Hf4Ir2Pd2Sn2SbAs [R3m] by r²SCAN -> shear modulus 67 GPa, Young's modulus 175 GPa
Sr3Lu(BO3)3 [R-3] by HSE -> volume 13 Å³ per atom
Ca₄Ni₃O₁₀ [Pbca] by HSE -> computed band gap 2.5 eV
BaSr₂TiO₅ [P4/ncc] by r²SCAN+U -> bulk modulus 74 GPa
ThNi₃ [P6₃/mmc] by r²SCAN -> density 11.13 g/cm³, cohesive energy 5.29 eV/atom, states at Fermi level 0.337 per eV per atom
YbAgSn [P-6m2], (0001) surface by r²SCAN -> surface energy 1.1 J/m²
La3AlHf5Se3S10 [C2/m] by r²SCAN -> volume 24 Å³ per atom
Ba3Nb2O7 [I4/mmm], neutral O vacancy by r²SCAN -> change of the net moment by a vacancy 0.24 μB
Mg3N2 [Ia-3], interstitial H by r²SCAN, against HSE06's band edges -> defect's donor level, below the conduction-band bottom 0.21 eV, defect's deepest level, from the nearer band edge 0.21 eV, defect's acceptor level, above the valence-band top 2.54 eV, formation energy of interstitial H⁺ at the valence-band top -0.97 eV
Ca₅LaCu₁₆Al₇ [I4mm] by BEEF-vdW -> volume 17 Å³ per atom
Ruddlesden-Popper Ba₂SnO₄, start: r²SCAN by GW (G0W0 from r²SCAN) -> computed band gap 4.8 eV
PtAsP [P213], light: sun, lifetime: 1, gap: HSE06, bands: semilocal by a photovoltaic cell's simulation (drift-diffusion, with HSE06's gap and AMSET on r²SCAN's bands) -> cell efficiency in sunlight 6.7 %, open-circuit voltage in sunlight 0.50 V, short-circuit current per watt in sunlight 187 mA/W, fill factor in sunlight 71 %
LiZnN [Pnma] by r²SCAN -> volume 10 Å³ per atom; vs experimental value: LiZnN (F-43m): volume = 9.67 Å³/atom (diffraction)
MgV₂F₁₂ [P31c] by r²SCAN+U+rVV10 -> bulk modulus 22 GPa
ordered Ge₀.₂₅Si₀.₇₅ [R3̄m], (101̄4) face by r²SCAN -> surface energy 1.5 J/m²
Zr₂Fe₃Al [P6₃/mmc] by r²SCAN -> largest atomic moment 2.33 μB, magnetisation 0.00 T, size of the spin polarisation at Fermi level 0.00 %, lead of parallel spins over the best other order -15 meV per magnetic atom